Calculated properties

With G₀W₀@r²SCAN, we obtain for OsSb2 in Pnnm (on the r2SCAN structure) a theoretical least direct gap of 1.09 eV. Calculations on orthorhombic Th2Se5 in Pbcn, #60 with HSE06, corrected for spin-orbit coupling yield a theoretical least direct gap of 1.55 eV. With PBE0, we obtain for Tl3AsS4 fangite a theoretical least direct gap of 3.38 eV. Measurements on Tl3AsS4 (Pnma) find a band gap of 1.8 eV. With B3LYP, we obtain for Cr2SiO4 in Fddd a theoretical least direct gap of 4.18 eV. With DFT-r2SCAN, we obtain for stannite-type Cu2ZnGeSe4 a theoretical least direct gap of 0.09 eV. In the lab, Cu2ZnGeSe4 (I-4) shows a band gap of 1.38 eV (powder, diffuse reflectance). Calculations on monoclinic Ba6BiB3S12 in P21/c, #14 with HSE06+D3 yield a theoretical least direct gap of 3.41 eV. Calculations on chalcopyrite CdSnP2 in I-42d, #122 (on the r2SCAN+rVV10 structure) with DD-RSH-CAM with spin-orbit coupling yield a theoretical least direct gap of 1.21 eV. In the lab, it shows a band gap of 1.17 eV (chalcopyrite, 298 K, direct). Calculations on orthorhombic Rb2CuVS4 in Fddd, #70 with HSE06+D3 yield a theoretical least direct gap of 2.63 eV.